{"compound": "Gd₂EuO₃", "space_group": "Imm2", "system": "under uniaxial strain of +4.5% in the [100] direction, other dimensions fixed", "method": "MACE-MPA-0 (machine-learned potential)", "energy relative to the unstrained cell [meV/atom]": 13.93, "uniaxial stress, positive in tension [GPa]": 4.848}
{"compound": "NaNiZrO₄", "space_group": "Imma", "method": "PBE+U", "formation energy [eV/atom]": -2.35}
{"compound": "GaAlP₂", "space_group": "P3m1", "system": "(112̄0) biaxial strain, ε = -2.4%", "method": "SevenNet-l3i5 (machine-learned potential)", "volume [Å³/atom]": 20.2}
{"compound": "ε-titanium monoxide", "method": "RPBE", "remark": "doubtful", "density of states within about 0.2 eV of the Fermi level [states/eV per atom]": 0.121}
{"compound": "InBAs₂", "space_group": "P4̄m2", "system": "(001) biaxial strain, ε = +4.5%", "method": "PET-OMAD-S (machine-learned potential)", "remark": "without LO-TO splitting", "highest zone-center phonon frequency [cm-1]": 541}
{"compound": "PdFe", "space_group": "Pm3̄m", "method": "r²SCAN", "remark": "not the ground state", "net magnetic moment [μB/atom]": 1.78, "expt.": "PdFe (alloy, Fm-3m): saturation moment per atom 1.685 μB (magnetic induction)"}
{"compound": "L12 Pt₃Fe", "method": "PBE", "remark": "not the ground state", "density [g/cm³]": 17.83, "mean distance to the nearest neighbour [Å]": 2.764, "lattice constant a [Å]": 3.908, "mean distance from the Pt site to its 12 nearest neighbours [Å]": 2.764, "expt.": "density 18.42 g/cm³ (isoferroplatinum, calculated from X-ray cell), a = 3.88 Å (L1_2)"}
{"compound": "antifluorite Mg2Sn", "space_group": "Fm-3m", "method": "WC", "bulk modulus [GPa]": 44, "expt.": "bulk modulus 41.3 GPa (Voigt average from measured stiffnesses)"}
{"compound": "Sr₂ZrRuO₆", "space_group": "I4/m", "system": "(001) biaxial strain, ε = +2%", "method": "SCAN", "net magnetic moment [μB/atom]": 0.00}
{"compound": "tantalum(IV) sulfide (TaS₂)", "system": "2D slab", "method": "PBE", "lowest optical phonon at the zone centre (negative if imaginary) [cm⁻¹]": 218.2}
{"compound": "W₃Ag", "space_group": "P2/m", "system": "uniaxial strain ε = -1% along [010]", "method": "PBE", "calculated band gap [eV]": 0.00}
{"compound": "InGaSe₂Te", "space_group": "R3m", "system": "under 3 GPa", "method": "PBE+rVV10L", "density of states within about 0.2 eV of the Fermi level [states/eV per atom]": 0.260}
{"compound": "wurtzite CdTe", "space_group": "P63mc", "method": "r²SCAN", "bulk modulus [GPa]": 40, "expt.": "CdTe (cubic, F-43m): bulk modulus 42.4 GPa (298 K)"}
{"compound": "stannic oxide (SnO₂)", "space_group": "C2/c", "method": "MACE-MPA-0 (machine-learned potential)", "formation energy [eV/atom]": -1.56, "expt.": "SnO2 (P42/mnm): formation enthalpy -570 kJ/mol"}
{"compound": "TiTaO₄", "space_group": "Cmmm", "system": "under 10 GPa", "method": "WC", "net magnetic moment [μB/atom]": 0.00}
{"compound": "PbSi3CGe3", "space_group": "Pmm2", "system": "-1% biaxial strain in the (100) plane", "method": "PBEsol", "longest distance from C to its first shell of neighbours [Å]": 2.033, "strain normal to the (100) plane [%]": 0.796}
{"compound": "Al₃SbAs₂", "space_group": "I4̄m2", "method": "PBEsol", "volume [Å³/atom]": 24.9}
{"compound": "half-Heusler titanium cobalt antimonide", "space_group": "F4̄3m", "system": "under 4 GPa", "method": "LDA+U+SOC", "lowest optical phonon at the zone centre (negative if imaginary) [cm⁻¹]": 255.1}
{"compound": "PbSiC₂", "space_group": "P4̄m2", "method": "LDA", "mean electron effective mass [m_e]": 0.29}
{"compound": "lithium aluminum oxide (LiAlO₂)", "space_group": "I4/mmm", "system": "under 8 GPa", "method": "LDA", "volume [Å³/atom]": 9.6, "expt.": "LiAlO2 (P41212) at ambient pressure: volume 10.52 Å³/atom (diffraction)"}
{"compound": "Sn₂Ge₃Te₅", "space_group": "C2/m", "system": "(001) biaxial strain, ε = +0.5%", "method": "PBEsol", "volume [Å³/atom]": 28.0}
{"compound": "YAgVO₄", "space_group": "P4/nmm", "method": "r²SCAN", "largest spin moment on one atom [μB]": 0.290}
{"compound": "TiMoNi₄", "space_group": "F4̄3m", "method": "PBE", "density of states within about 0.2 eV of the Fermi level [states/eV per atom]": 1.300, "spin polarisation near the Fermi level [%]": -0.71, "largest spin moment on one atom [μB]": 0.897}
{"compound": "B₂NAs", "space_group": "R3m", "method": "PBE", "formation energy [eV/atom]": 0.03}